Relaxed structures from a DFT study of Ba on Zn's site in ZnS (F-43m)

They can include metastable forms and reference structures, such as a clean host or a free molecule. Learned potentials proposed many of the starting structures, and made any amorphous part.

A periodic cell (BaS27Zn26, charge +1, atomic moments summing to 0.7 μB), relaxed in r2SCAN:
54
Lattice="-8.0852 0 8.0852 0 8.0852 8.0852 -8.0852 8.0852 0" pbc="T T T"
Zn -5.276 5.29 0.043
Zn -2.761 2.759 0.107
Zn -2.74 0.087 2.722
Zn -5.439 2.735 2.735
Zn -0.096 2.73 2.725
Zn -8.106 5.418 2.719
Zn -2.736 5.427 2.74
Zn -5.403 8.101 2.72
S -4.08 4.066 4.072
S -6.763 6.762 4.05
S -9.479 9.465 4.08
Zn -5.275 0.028 5.274
Zn -0.022 5.271 5.261
Zn -2.735 2.736 5.423
Zn -8.117 2.787 5.362
Zn -10.763 5.398 5.377
Zn -5.425 5.428 5.406
Zn -8.109 8.113 5.395
Zn -2.772 8.105 5.358
S -6.764 4.063 6.747
S -9.45 6.747 6.735
S -4.064 6.762 6.744
S -6.75 9.451 6.734
S -12.168 9.434 6.753
S -9.435 12.168 6.75
Zn -5.393 2.762 8.1
Zn -8.109 5.418 8.093
Zn -2.746 5.408 8.095
Zn -10.788 8.099 8.079
Zn -5.414 8.113 8.089
Zn -8.095 10.792 8.079
S -12.148 6.754 9.435
S -6.752 6.751 9.437
S -9.436 9.434 9.427
S -12.121 12.131 9.423
S -6.758 12.158 9.425
S -9.474 4.1 9.468
S -4.105 9.467 9.47
S -14.701 9.645 9.624
S -9.636 14.734 9.613
Zn -5.395 5.395 10.743
Zn -8.093 8.099 10.779
Zn -10.784 10.789 10.763
S -12.139 9.441 12.093
S -14.803 12.072 12.056
S -9.444 12.146 12.088
S -12.086 14.798 12.068
S -9.432 6.758 12.161
S -6.769 9.431 12.172
Zn -13.475 10.769 13.455
S -14.329 14.327 14.341
S -9.73 9.725 14.625
S -12.086 12.085 14.789
Ba -15.986 15.991 15.833

A periodic cell (BaS27Zn26, charge +1, atomic moments summing to 0.7 μB), relaxed in r2SCAN:
54
Lattice="-8.0852 0 8.0852 0 8.0852 8.0852 -8.0852 8.0852 0" pbc="T T T"
Ba -0.451 0.246 0.488
Zn -8.017 5.274 2.752
S -9.397 9.393 3.941
S -4.002 4.036 3.985
S -6.729 6.745 3.987
Zn -2.661 2.681 5.313
Zn -7.972 2.758 5.297
Zn -5.338 5.411 5.311
Zn -5.455 0.02 5.44
Zn -10.792 5.402 5.406
Zn -8.08 8.086 5.368
Zn -5.407 10.793 5.392
S -6.697 4.099 6.679
S -9.428 6.749 6.715
S -4.016 6.741 6.703
S -12.092 9.44 6.681
S -6.74 9.419 6.721
S -9.427 12.099 6.698
Zn -5.307 2.77 7.948
Zn -2.779 5.271 7.984
Zn -8.067 5.42 8.05
Zn -13.523 5.46 8.07
Zn -10.775 8.107 8.068
Zn -5.385 8.084 8.06
Zn -8.087 10.776 8.073
S -9.403 4.032 9.387
S -12.113 6.743 9.407
S -6.731 6.747 9.413
S -9.436 9.442 9.422
S -3.967 9.396 9.381
S -6.716 12.106 9.41
S -12.163 12.112 9.452
S -14.453 9.794 9.677
S -9.865 14.308 9.826
Zn -10.753 5.402 10.734
Zn -5.333 10.77 10.727
Zn -8.031 2.842 10.849
Zn -5.427 5.403 10.782
Zn -13.397 8.081 10.786
Zn -8.08 8.107 10.76
Zn -10.786 10.774 10.781
Zn -10.946 16.109 10.916
S -9.421 6.738 12.094
S -6.694 9.439 12.078
S -12.143 9.451 12.134
S -9.459 12.115 12.151
S -14.831 12.209 12.211
S -12.238 14.798 12.225
Zn -10.793 8.074 13.384
Zn -8.09 5.465 13.519
S -9.663 9.753 14.472
S -12.213 12.2 14.812
S -14.86 14.877 14.85
Zn -10.852 10.907 16.091

A periodic cell (BaS27Zn26, charge +2), relaxed in HSE06 with forces of up to 0.18 eV/Å left:
54
Lattice="-8.0852 0 8.0852 0 8.0852 8.0852 -8.0852 8.0852 0" pbc="T T T"
Zn -2.599 2.599 0.046
Zn -0.044 2.601 2.6
Zn -5.429 2.951 2.647
Zn -2.69 0.38 2.688
Zn -8.18 5.394 2.911
S -4.044 4.178 4.046
S -6.769 6.784 4.065
S -9.458 9.537 4.16
Zn -5.319 0.622 5.319
Zn -2.647 2.95 5.428
Zn -5.426 5.457 5.424
Zn -8.115 8.101 5.428
Zn -5.389 10.656 5.389
Zn -8.123 2.689 5.49
Zn -10.713 5.263 5.489
S -6.749 4.063 6.748
S -9.454 6.726 6.742
S -4.067 6.785 6.769
S -6.782 9.445 6.781
S -12.007 9.626 6.787
S -9.342 12.388 6.789
Ba -7.936 15.131 7.947
Zn -5.486 2.695 8.121
Zn -13.113 5.243 8.079
Zn -8.097 5.395 8.097
Zn -10.733 8.133 8.066
Zn -5.431 8.102 8.113
Zn -8.076 10.87 8.073
Zn -2.911 5.4 8.18
S -6.788 12.386 9.342
S -9.445 4.049 9.447
S -12.111 6.803 9.396
S -14.865 9.368 9.386
S -9.4 9.493 9.401
S -6.74 6.725 9.455
S -4.163 9.538 9.459
S -12.185 12.027 9.464
S -9.968 14.626 9.97
Zn -5.487 5.265 10.715
Zn -8.066 8.133 10.732
Zn -10.759 5.467 10.76
Zn -13.513 8.128 10.772
Zn -10.794 10.732 10.794
S -6.786 9.627 12.008
S -14.806 11.918 12.042
S -9.395 6.807 12.112
S -12.116 9.364 12.119
S -9.462 12.024 12.189
S -12.469 14.58 12.475
Zn -8.083 5.245 13.114
Zn -10.772 8.129 13.516
S -13.977 14.579 13.98
S -12.037 11.915 14.807
S -9.383 9.361 14.874

A periodic cell (BaS27Zn26), relaxed in HSE06 with forces of up to 0.12 eV/Å left:
54
Lattice="-8.0852 0 8.0852 0 8.0852 8.0852 -8.0852 8.0852 0" pbc="T T T"
Zn -2.763 0.072 2.745
Zn -5.403 2.747 2.685
Zn -8.115 5.312 2.81
S -4.056 4.086 4.037
S -6.759 6.764 4.023
S -9.446 9.466 4.046
Zn -5.333 0.066 5.317
Zn -8.074 2.709 5.41
Zn -2.704 2.747 5.385
Zn -5.405 5.439 5.382
Zn -8.101 8.117 5.389
S -6.743 4.082 6.727
S -9.444 6.756 6.728
S -4.05 6.76 6.74
S -12.129 9.466 6.726
S -6.747 9.453 6.738
S -9.433 12.175 6.739
Zn -10.761 2.708 8.103
Zn -5.386 2.753 8.052
Zn -13.354 5.303 8.059
Zn -2.806 5.336 8.078
Zn -8.089 5.43 8.082
Zn -10.785 8.115 8.071
Zn -5.401 8.112 8.091
Zn -8.094 10.808 8.08
Ba -7.948 15.753 8.197
S -9.444 4.084 9.43
S -6.732 6.75 9.441
S -12.15 6.763 9.416
S -9.435 9.449 9.426
S -4.061 9.468 9.432
S -12.163 12.094 9.443
S -6.754 12.185 9.417
S -14.644 9.661 9.612
S -9.817 14.485 9.797
Zn -8.123 2.749 10.784
Zn -10.793 5.435 10.771
Zn -13.435 8.132 10.824
Zn -8.081 8.11 10.773
Zn -10.788 10.791 10.781
Zn -13.466 13.488 10.79
S -9.433 6.758 12.123
S -12.105 9.435 12.149
S -6.738 9.467 12.115
S -14.812 12.089 12.087
S -12.122 14.844 12.124
S -9.45 12.069 12.187
Zn -8.093 5.328 13.361
Zn -10.783 8.114 13.475
Zn -13.475 10.79 13.465
Zn -10.792 13.491 13.463
S -14.435 14.457 14.418
S -9.516 9.54 14.745
S -12.064 12.063 14.803

A periodic cell (BaS27Zn26, charge +1, net moment 1 μB), relaxed in HSE06:
54
Lattice="-8.0852 0 8.0852 0 8.0852 8.0852 -8.0852 8.0852 0" pbc="T T T"
Zn -5.423 2.874 2.664
Zn -2.821 0.257 2.817
Zn -8.152 5.314 2.922
S -4.044 4.146 4.041
S -6.773 6.784 4.045
S -9.447 9.537 4.107
Zn -5.267 0.257 5.267
Zn -2.664 2.883 5.423
Zn -10.747 5.35 5.424
Zn -5.411 5.458 5.402
Zn -8.113 8.13 5.41
Zn -5.382 10.739 5.378
Zn -8.067 2.65 5.472
S -6.738 4.072 6.731
S -9.44 6.747 6.732
S -12.063 9.537 6.726
S -4.057 6.782 6.766
S -6.765 9.471 6.76
S -9.382 12.335 6.788
Zn -13.249 5.315 8.018
Zn -10.699 2.652 8.104
Zn -5.456 2.681 8.063
Zn -2.908 5.341 8.149
Zn -8.088 5.411 8.082
Zn -10.76 8.131 8.059
Zn -5.418 8.128 8.105
Zn -8.09 10.857 8.081
Ba -8.035 15.29 8.138
S -9.44 4.073 9.433
S -6.735 6.744 9.436
S -12.125 6.783 9.397
S -14.81 9.452 9.443
S -9.41 9.47 9.408
S -4.112 9.531 9.444
S -6.788 12.323 9.382
S -12.205 12.015 9.459
S -9.99 14.523 9.998
Zn -8.107 2.679 10.714
Zn -5.427 5.353 10.745
Zn -10.768 5.46 10.761
Zn -13.478 8.134 10.776
Zn -8.065 8.127 10.754
Zn -10.793 10.738 10.79
S -9.402 6.782 12.116
S -12.118 9.388 12.138
S -6.726 9.529 12.062
S -14.798 12.015 12.051
S -12.127 14.761 12.129
S -9.457 11.996 12.221
Zn -8.021 5.341 13.264
Zn -10.759 8.121 13.497
S -14.257 14.523 14.266
S -9.409 9.4 14.849
S -12.036 11.996 14.799

A periodic cell (BaS27Zn26, charge +2), relaxed in DD-RSH-CAM with forces of up to 0.28 eV/Å left:
54
Lattice="-8.0852 0 8.0852 0 8.0852 8.0852 -8.0852 8.0852 0" pbc="T T T"
Zn -2.585 2.582 0.05
Zn -0.046 2.583 2.586
Zn -5.434 2.962 2.646
Zn -2.713 0.375 2.711
Zn -8.184 5.391 2.92
S -4.042 4.188 4.044
S -6.773 6.79 4.067
S -9.462 9.545 4.166
Zn -5.301 0.633 5.3
Zn -2.645 2.961 5.434
Zn -5.428 5.462 5.426
Zn -8.118 8.105 5.429
Zn -5.383 10.651 5.383
Zn -8.128 2.675 5.507
Zn -10.71 5.262 5.482
S -6.748 4.064 6.747
S -9.455 6.723 6.741
S -4.07 6.791 6.772
S -6.781 9.451 6.779
S -12.007 9.635 6.793
S -9.337 12.408 6.787
Ba -7.943 15.154 7.956
Zn -5.503 2.681 8.127
Zn -13.103 5.242 8.06
Zn -8.099 5.388 8.1
Zn -10.731 8.137 8.063
Zn -5.432 8.106 8.117
Zn -8.074 10.876 8.072
Zn -2.919 5.397 8.184
S -6.786 12.405 9.338
S -12.115 6.809 9.385
S -14.888 9.334 9.363
S -9.396 9.501 9.398
S -9.452 4.052 9.454
S -6.739 6.722 9.457
S -4.168 9.546 9.463
S -12.189 12.014 9.463
S -9.97 14.631 9.972
Zn -5.48 5.263 10.713
Zn -8.061 8.137 10.729
Zn -10.759 5.483 10.759
Zn -13.518 8.126 10.765
Zn -10.797 10.723 10.797
S -6.793 9.636 12.007
S -14.802 11.901 12.027
S -9.385 6.812 12.115
S -12.114 9.351 12.117
S -9.462 12.01 12.193
S -12.479 14.597 12.485
Zn -8.061 5.246 13.104
Zn -10.763 8.126 13.522
S -13.976 14.58 13.979
S -12.022 11.898 14.802
S -9.362 9.329 14.896

A periodic cell (BaS27Zn26), relaxed in DD-RSH-CAM with forces of up to 0.13 eV/Å left:
54
Lattice="-8.0852 0 8.0852 0 8.0852 8.0852 -8.0852 8.0852 0" pbc="T T T"
Zn -2.767 0.076 2.741
Zn -5.412 2.758 2.679
Zn -8.125 5.301 2.823
S -4.055 4.088 4.033
S -6.766 6.773 4.013
S -9.45 9.473 4.04
Zn -5.339 0.072 5.315
Zn -8.074 2.692 5.427
Zn -2.703 2.75 5.386
Zn -5.408 5.444 5.371
Zn -8.107 8.12 5.386
S -6.743 4.09 6.721
S -9.445 6.758 6.728
S -4.057 6.763 6.736
S -12.134 9.472 6.723
S -6.75 9.454 6.737
S -9.435 12.186 6.737
Zn -5.391 2.755 8.046
Zn -10.743 2.689 8.101
Zn -2.814 5.337 8.075
Zn -8.09 5.427 8.083
Zn -10.787 8.119 8.066
Zn -5.402 8.114 8.092
Zn -8.097 10.813 8.075
Ba -7.915 15.715 8.226
S -9.452 4.09 9.431
S -12.159 6.771 9.406
S -6.733 6.751 9.44
S -9.434 9.453 9.421
S -4.065 9.477 9.433
S -12.168 12.092 9.441
S -6.762 12.201 9.409
S -14.642 9.664 9.612
S -9.827 14.477 9.803
Zn -8.128 2.751 10.778
Zn -10.801 5.444 10.767
Zn -13.426 8.14 10.831
Zn -8.081 8.112 10.771
Zn -10.79 10.79 10.779
Zn -13.465 13.488 10.791
S -9.435 6.762 12.118
S -6.74 9.474 12.11
S -14.816 12.088 12.083
S -12.125 14.85 12.123
S -12.093 9.437 12.162
S -9.454 12.054 12.203
Zn -8.096 5.33 13.355
Zn -10.768 8.113 13.49
Zn -13.477 10.791 13.465
Zn -10.795 13.495 13.461
S -14.436 14.459 14.414
S -9.467 9.488 14.79
S -12.048 12.049 14.801
Zn -13.342 13.379 16.131

A periodic cell (BaS27Zn26, charge +1, net moment 1 μB), relaxed in DD-RSH-CAM with forces of up to 0.14 eV/Å left:
54
Lattice="-8.0852 0 8.0852 0 8.0852 8.0852 -8.0852 8.0852 0" pbc="T T T"
Zn -5.425 2.89 2.66
Zn -2.823 0.282 2.822
Zn -8.161 5.311 2.939
S -4.045 4.161 4.042
S -6.778 6.791 4.046
S -9.446 9.549 4.117
Zn -5.262 0.282 5.265
Zn -2.657 2.903 5.427
Zn -10.751 5.343 5.419
Zn -5.416 5.467 5.406
Zn -8.114 8.133 5.414
Zn -5.376 10.735 5.372
Zn -8.067 2.633 5.49
S -6.739 4.074 6.732
S -9.444 6.744 6.726
S -12.052 9.552 6.725
S -4.06 6.79 6.773
S -6.765 9.482 6.758
S -9.377 12.361 6.796
Zn -13.231 5.312 8.01
Zn -10.683 2.635 8.106
Zn -5.473 2.661 8.063
Zn -8.088 5.412 8.082
Zn -10.757 8.134 8.057
Zn -5.424 8.132 8.108
Zn -8.089 10.863 8.082
Ba -8.041 15.248 8.132
Zn -2.925 5.34 8.159
S -9.436 4.074 9.432
S -6.729 6.74 9.442
S -12.123 6.79 9.395
S -14.849 9.41 9.406
S -9.412 9.482 9.407
S -4.119 9.541 9.441
S -6.791 12.346 9.38
S -12.215 11.998 9.456
S -10.003 14.531 10.012
Zn -8.107 2.66 10.697
Zn -8.061 8.132 10.749
Zn -5.42 5.345 10.751
Zn -10.764 5.465 10.757
Zn -13.49 8.137 10.765
Zn -10.798 10.735 10.796
S -14.801 11.998 12.04
S -9.398 6.79 12.112
S -12.119 9.371 12.137
S -6.727 9.542 12.054
S -12.126 14.768 12.13
S -9.455 11.979 12.232
Zn -8.012 5.339 13.246
Zn -10.749 8.123 13.507
S -14.243 14.529 14.253
S -12.024 11.979 14.799
S -9.378 9.364 14.882

A periodic cell (BaS27Zn26), relaxed in r2SCAN with forces of up to 0.10 eV/Å left:
54
Lattice="-8.0852 0 8.0852 0 8.0852 8.0852 -8.0852 8.0852 0" pbc="T T T"
Zn -2.768 0.073 2.743
Zn -5.409 2.752 2.681
S -4.057 4.086 4.032
S -6.767 6.769 4.014
S -9.451 9.473 4.037
Zn -5.339 0.07 5.314
Zn -8.077 2.695 5.426
Zn -2.705 2.749 5.383
Zn -5.409 5.441 5.373
Zn -8.109 8.121 5.382
S -6.744 4.087 6.724
S -9.447 6.757 6.725
S -4.057 6.761 6.736
S -12.136 9.471 6.721
S -6.751 9.453 6.734
S -9.437 12.183 6.735
Zn -5.388 2.758 8.047
Zn -10.744 2.694 8.097
Zn -2.812 5.34 8.075
Zn -8.09 5.432 8.083
Zn -10.79 8.12 8.064
Zn -5.401 8.116 8.089
Zn -8.098 10.812 8.073
Ba -7.9 15.717 8.246
S -9.449 4.087 9.43
S -12.158 6.767 9.405
S -6.732 6.753 9.44
S -9.437 9.452 9.421
S -4.061 9.474 9.432
S -12.164 12.093 9.439
S -6.76 12.194 9.41
S -14.628 9.681 9.627
S -9.836 14.473 9.808
Zn -8.126 2.755 10.781
Zn -10.8 5.44 10.766
Zn -13.425 8.141 10.831
Zn -8.083 8.114 10.77
Zn -10.792 10.79 10.78
Zn -13.466 13.487 10.79
Zn -8.13 13.388 10.904
S -9.435 6.76 12.117
S -6.741 9.471 12.113
S -14.817 12.09 12.088
S -12.127 14.85 12.123
S -12.092 9.432 12.163
S -9.452 12.055 12.199
Zn -8.097 5.335 13.357
Zn -10.766 8.114 13.492
Zn -13.476 10.79 13.463
Zn -10.796 13.494 13.459
S -14.434 14.457 14.408
S -9.474 9.497 14.783
S -12.052 12.051 14.802
Zn -13.346 13.381 16.127
